Simulation summary

| Crystal | Symmetry | Case | Functional | Volume [Å³ per atom] | experiment |
|---|---|---|---|---|---|
| tantalum disilicide (TaSi₂) | C2/m, No. 12 | -2% uniaxial strain along [001] | DFT-PBEsol | 15.7 | unstrained TaSi2 (P6422): volume 14.47 Å³/atom (diffraction) |